Calculated properties

* Cs$_{5}$FrH$_{2}$F$_{4}$ [C2/m]: DFT-PBEsol low-frequency dielectric constant 10.1
* GeBr4 [I-42m]: rev-vdW-DF2 volume per atom 34.2 Å³ per atom; vs observed: GeBr4 (P21/c): volume 34.68 Å³/atom (93 K, diffraction)
* ZrKCs$_{2}$OH$_{5}$ [I4mm], +1% uniaxial strain along [100], other dimensions held: DFT (r2SCAN) ΔE vs. the undeformed cell 0.232 meV/atom, longitudinal stress in uniaxial tension (+) or compression (−) 0.353 GPa
* Rb2LiSbCl6 [Fm-3m], on the lattice of Rb2LiAlCl6: hybrid DFT (HSE06) calculated min. direct gap 4.261 eV
* Ga$_{5}$RhSc [P4/mmm]: BLYP ΔE$_{f}$ -0.45 eV per atom
* CuGaAl [P4/nmm]: MACE-MPA-0 (machine-learned potential) lowest zone-center optical phonon frequency (negative if imaginary) 104.0 cm-1
* Sc2RuIr [P4/mmm]: OFR2 volume per atom 16.2 Å³ per atom
* ZrGeO4 [Cmmm], -1.5% biaxial strain in the (001) plane: MACE-MPA-0 (machine-learned potential) ΔE vs. the undeformed cell 5.055 meV/atom, average in-plane stress (tensile positive) -4.739 GPa
* Zr$_{3}$ZnN$_{4}$ [I4/mmm]: MACE-MPA-0 (machine-learned potential) (remark: without LO-TO splitting) highest optical phonon frequency at Γ 374 cm-1
* Fe$_{2}$BaC$_{2}$ [I4/mmm], +3% biaxial strain in the (001) plane, other dimensions held: DFT (r2SCAN) D(E) averaged from about 0.2 eV below to about 0.2 eV above E$_{F}$ 0.519 states/eV per atom, ΔE vs. the undeformed cell 28.66 meV/atom, average in-plane stress (tensile positive) 10.54 GPa
* Sn$_{3}$HgS$_{2}$Te$_{2}$ [Cm]: DFT-PBEsol calculated VBM–CBM gap 0.00 eV
* BiIn$_{2}$LaTe$_{4}$ [P2/m]: SevenNet-l3i5 (machine-learned potential) ΔE$_{f}$ -0.64 eV per atom
* In$_{2}$Ga$_{4}$N$_{2}$Sb$_{3}$As [P1]: PET-OMAD-S (machine-learned potential) volume per atom 22.3 Å³ per atom
* Mo$_{2}$BaK$_{2}$O$_{8}$ [R$\bar{3}$m], +2% uniaxial strain along [1-100]: DFT-PBEsol ΔE vs. the undeformed cell 0.734 meV/atom, longitudinal stress in uniaxial tension (+) or compression (−) 0.699 GPa
* Mn3Pt2 [P4/mmm], -2% uniaxial strain along [100]: PET-OMat-S (machine-learned potential) (remark: not the ground state) volume per atom 14.5 Å³ per atom
* Pd$_{2}$ScMg$_{2}$ [C2/m]: rev-vdW-DF2 ΔE$_{f}$ -0.62 eV per atom
* Pd$_{2}$HfMg [Fm$\bar{3}$m]: DFT (r2SCAN) C$_{44}$ 57.80 GPa, ν (Hill average) 0.358, polycrystalline longitudinal elastic wave velocity v$_{l}$ 4.443 km/s, polycrystalline transverse sound velocity 2.090 km/s, Θ$_{D}$ (elastic) 272.8 K
* NbPd2Pt [P4/mmm]: DFT (r2SCAN) ΔE$_{f}$ -0.41 eV per atom
* Cu$_{2}$ZnY$_{3}$ [P4/mmm]: hybrid DFT (HSE06) calculated VBM–CBM gap 0.00 eV
* AlNi$_{2}$La$_{2}$ [Immm]: DFT (r2SCAN) Θ$_{D}$ (elastic) 227.4 K
* InGe2 [C2/m]: DFT (r2SCAN) ΔE$_{f}$ 0.36 eV per atom
* MoTi$_{5}$CN$_{5}$ [P3m1]: r2SCAN+D3(BJ)-ATM volume per atom 9.6 Å³ per atom
* Pd$_{2}$KP$_{2}$ [I4/mmm]: BEEF-vdW C$_{33}$ 40.32 GPa, C$_{44}$ 12.08 GPa, ν (Hill average) 0.266, polycrystalline longitudinal elastic wave velocity v$_{l}$ 3.577 km/s, polycrystalline transverse sound velocity 2.021 km/s, Θ$_{D}$ (elastic) 237.9 K
* WC-type zirconium monotelluride: PET-MAD-S 1.6 (machine-learned potential) volume per atom 24.4 Å³ per atom; vs observed: volume 23.68 Å³/atom (diffraction)
* WV [Pm$\bar{3}$m]: DFT (r2SCAN) electron-phonon coupling parameter 0.579, electron MFP at 300 K 8.539 nm
* GeHfO$_{4}$ [Cmmm]: PET-OMAD-S+D3(BJ) (machine-learned potential) G$_{VRH}$ 111.0 GPa, E$_{VRH}$ 286.8 GPa, ν (Hill average) 0.292, polycrystalline longitudinal elastic wave velocity v$_{l}$ 6.834 km/s, polycrystalline transverse sound velocity 3.705 km/s, Θ$_{D}$ (elastic) 557.1 K
* HgZn$_{3}$S$_{4}$ [P$\bar{4}$3m]: PET-OMat-S (machine-learned potential) highest Gamma-point phonon wavenumber of the calculated cell 301.4 cm-1
* InZnNb$_{4}$Hf$_{4}$ [Cmmm]: r2SCAN+rVV10 ΔE$_{f}$ -0.13 eV per atom
* AlCa$_{2}$O$_{4}$ [I4/mmm]: r2SCAN+D3(BJ) ΔE$_{f}$ -3.01 eV per atom
* LiScC [F-43m], +1% uniaxial strain along [111]: DFT-PBEsol (remark: doubtful) relative permittivity ε$_{r}$ (electronic contribution, averaged over directions) 11.51, direction-averaged n(0) 3.393
* AlNiTa [P$\bar{6}$m2]: MACE-MPA-0 (machine-learned potential) lowest zone-center optical phonon frequency (negative if imaginary) 83.81 cm-1
* Cd$_{2}$Au$_{2}$YMg [P$\bar{3}$m1], +0.5% biaxial strain in the (0001) plane: DFT-PBEsol D(E) averaged from about 0.2 eV below to about 0.2 eV above E$_{F}$ 0.492 states/eV per atom, ΔE vs. the undeformed cell 0.717 meV/atom, average in-plane stress (tensile positive) 1.032 GPa